Simulation summary

Calculations on NiCo₃Ru₂ (Pm) with optPBE-vdW yield a N(E) within ~0.4 eV of EF of 1.331 states/eV per atom, a near-EF spin polarization of -14.31 % and a maximum local spin moment of 1.654 μB.
With DFT-r2SCAN, we obtain for Ir₁₃Fe₃ (Amm2) an average volume per atom of 13.9 Å3/atom.
Calculations on CaSbAsO₆ (P3̄1m) (at the lattice parameters of SrSbAsO₆) with DFT-r2SCAN yield an effective mass of electrons of 0.49 m_e.
Calculations on Ta12RhAuSb2 (Pmm2) (+0.8% biaxial strain in the (001) plane) with DFT-HSE06 yield an average volume per atom of 18.0 Å3/atom.
Calculations on Sn₃Mg₄GeSb₈ (P1) with TPSS yield an effective mass of electrons of 0.07 m_e.
Calculations on Ag₂Te₂S (C2/m) (ε_[010] = -1.5%, uniaxial) with PET-OMat-S (machine-learned potential) yield an E_strain of 0.559 meV atom⁻¹ and an applied uniaxial stress (σ > 0 for tension) of -0.444 GPa.
With AM05, we obtain for BNT (C2/m) a formation energy from the elements of -2.52 eV atom⁻¹.
With MACE-MPA-0 (machine-learned potential), we obtain for Ti2Ag (I4/mmm) (-1.5% uniaxial strain along [001]) an E_strain of 0.998 meV atom⁻¹ and an applied uniaxial stress (σ > 0 for tension) of -1.223 GPa.
Calculations on Ti₂Ta₂NiCo₆ (P3m1) with DFT-PBEsol yield an average volume per atom of 12.5 Å3/atom.
Calculations on PbZn3S2Se2 (Pmm2) with DFT-PBEsol (remark: without LO-TO splitting) yield a highest Γ-point phonon frequency of 295 cm-1.
Calculations on SnSi₅N₈ (Pm) (under +6.75% shear between [010] and [001]) with G0W0+BSE yield a binding energy of the lowest zero-momentum exciton of 0.570 eV, a lowest dipole-allowed exciton energy of 4.641 eV, a reflectivity at 589 nm of 13.49 % and a n at 589 nm of 2.161.
With r²SCAN+D3(BJ), we obtain for C₇H₁₁NO₄ (P2₁) a cell length a of 4.625 angstrom, a lattice constant b of 14.47 angstrom, a c-axis lattice parameter of 5.446 angstrom, a ρ of 1.598 g/cm³, an average nearest-neighbor distance of 1.086 angstrom and a lattice parameter β (conventional cell) of 99.15 °.
Calculations on HfCu (Pm3̄m) with PET-OMat-S (machine-learned potential) yield a bulk modulus B0 of 124 GPa.
Calculations on La2AgHg (Fm-3m) with r²SCAN+rVV10 (remark: doubtful) yield a N(E) within ~0.2 eV of EF of 0.928 states/eV per atom.
Calculations on C₇H₉NO₂S (P1) (ε_biax = +1.5% in the (100) plane) with r²SCAN+D3(BJ) (remark: doubtful) yield a directionally averaged hole effective mass (harmonic mean) of 3.380 m_e.
Calculations on Cd4Mg2SeTe5 (Cm) with DFT-r2SCAN yield an average volume per atom of 33.5 Å3/atom.
With r²SCAN+rVV10, we obtain for PPbF₇ (P1̄) a cell length a of 4.549 angstrom, a lattice constant b of 7.054 angstrom, a c-axis lattice parameter of 7.224 angstrom, a ρ of 5.671 g/cm³ and an average nearest-neighbor distance of 1.767 angstrom.
Experimentally, unstrained MnB2 (P6/mmm) has an ordered moment of 2.6 μB (powder, for Mn, neutron diffraction). With DFT-HSE06, we obtain for AlB2-type manganese diboride (under +3.38% shear between [11̄00] and [0001]) (remark: doubtful: the result may have an error that comes from the set-up or the analysis) a maximum local spin moment of 3.450 μB.
With DFT-HSE06, we obtain for Al₃Ga₂NAs₄ (R3m) a calculated electronic band gap of 0.27 eV.
Calculations on TaWAs2 (Imm2) with DFT-PBEsol yield a calculated electronic band gap of 0.00 eV.
Calculations on In₄Se₅S₃ (Cm) (ordered, space group Cm, 40% unlike pairs) with DFT-r2SCAN (remark: doubtful: it includes the strain energy of another functional's geometry) yield a formation energy from the elements of -0.53 eV atom⁻¹.
With PET-OMAD-S (machine-learned potential), we obtain for Pt₇Sc (Fm3̄m) a formation energy from the elements of -0.53 eV atom⁻¹.
With DFT-HSE06, we obtain for AlErB₂O₆ (R3̄) an average volume per atom of 9.7 Å3/atom.
With rSCAN, we obtain for MnN₂S₂ (P3̄m1) a maximum local spin moment of 3.150 μB.